First-principles data

Formula & Symmetry & Case & Method & Remark & Highest optical phonon frequency at Γ [1/cm] & experiment \\
\hline
Cu3Au-type Pt3Hf & - & -1.5% isotropic strain within the (001) plane & HSE06 & without LO-TO splitting & 177 & - \\
AlGa5P6 & #25 & - & PBEsol & without LO-TO splitting & 440 & - \\
VAlNaO4 & #82 & - & PBEsol & without LO-TO splitting & 854 & - \\
IrCdNaH6 & #216 & - & HISS+SOC & without LO-TO splitting & 2182 & - \\
LiHBrI & #6 & - & PET-MAD-S 1.6 (machine-learned potential) & without LO-TO splitting & 2360 & - \\
Ga2Al5P4Sb3 & R3m & +3% biaxial strain in the (11-20) plane & r2SCAN & without LO-TO splitting & 423 & - \\
Pd2AgGa2 & P-3m1 & - & HSE06 & without LO-TO splitting & 231 & - \\
rhombohedral KNbO3 & R3m & +0.5% uniaxial strain along [1-100] & r2SCAN & doubtful: the cells may differ in a second way, such as a distortion that only some of them made, so their differences needn't come from the stated change; without LO-TO splitting & 593 & unstrained KNbO3 (R3m): highest zone-centre phonon = 600 cm⁻¹ (A1(TO) frequency) \\
bismuth oxyselenide & #139 & +2.4% [100]/[001] shear strain & PBEsol & without LO-TO splitting & 434 & - \\
Nb3Au & Pm-3n & -0.5% biaxial strain in the (110) plane & HSE06 & without LO-TO splitting & 189 & - \\
In2ZrF6 & P-3m1 & -3.6% biaxial strain in the (0001) plane, other dimensions held & r2SCAN+rVV10 & without LO-TO splitting & 574 & - \\
AuInTe4 & C2/m & +3% biaxial strain in the (001) plane, other dimensions held & HSE06 & without LO-TO splitting & 185 & - \\
RhAlLi2O4 & #10 & - & HSE06 & without LO-TO splitting & 648 & - \\
alpha-quartz germanium dioxide & - & -1.5% isotropic strain within the (0001) plane & r2SCAN+D3(BJ) & without LO-TO splitting & 940 & unstrained GeO2 (P3121): highest zone-centre phonon = 960 cm⁻¹ (Raman) \\
BaSeI & #71 & lattice fixed to that of BaTeI & PBEsol & without LO-TO splitting & 280 & - \\
Sn3Si7 & #119 & - & r2SCAN & without LO-TO splitting & 466 & - \\
Al3Ga3P4Sb2 & #25 & - & r2SCAN & without LO-TO splitting & 440 & - \\
GeSiC2 & #187 & - & rev-vdW-DF2 & without LO-TO splitting & 913 & - \\
CsH2I & #59 & - & r2SCAN & without LO-TO splitting & 4346 & - \\
Ti3MoRu2 & P4/mmm & on the lattice of Zr3MoRu2 & PET-OMat-S (machine-learned potential) & without LO-TO splitting & 267 & - \\
CsCl-type AlPd & - & +2.4% isotropic strain within the (001) plane & PET-MAD-S 1.6 (machine-learned potential) & without LO-TO splitting & 230 & - \\
dinickel boride & #140 & -1% isotropic strain within the (001) plane & HSE06 & without LO-TO splitting & 475 & - \\
CuGa3Sb2Te2 & P-4m2 & - & r2SCAN & without LO-TO splitting & 229 & - \\
GeAsSe & #52 & +2.25% uniaxial deformation along [010] & PET-OMat-S+D3(BJ) (machine-learned potential) & without LO-TO splitting & 311 & - \\
Ta2BaS6 & #162 & - & r2SCAN & without LO-TO splitting & 397 & - \\
Au2MgBa & #166 & - & HSE03 & without LO-TO splitting & 240 & - \\
ZnCd4S4Te & #119 & - & r2SCAN & without LO-TO splitting & 288 & - \\
CrBaF6 & #166 & - & PBEsol & without LO-TO splitting & 604 & - \\
VTiHfN3 & #156 & +1.6% (0001) biaxial strain, out-of-plane dimension fixed & PET-OMat-S (machine-learned potential) & without LO-TO splitting & 537 & - \\
zirconium trisulfide & #11 & +2% uniaxial deformation along [100] & r2SCAN+D3(BJ) & without LO-TO splitting & 542 & unstrained ZrS3 (P21/m): highest zone-centre phonon = 530 cm⁻¹ (Raman) \\
stannite-type copper zinc germanium selenide & - & - & r2SCAN & without LO-TO splitting & 264 & - \\
La2N & #164 & - & PBEsol & without LO-TO splitting & 352 & - \\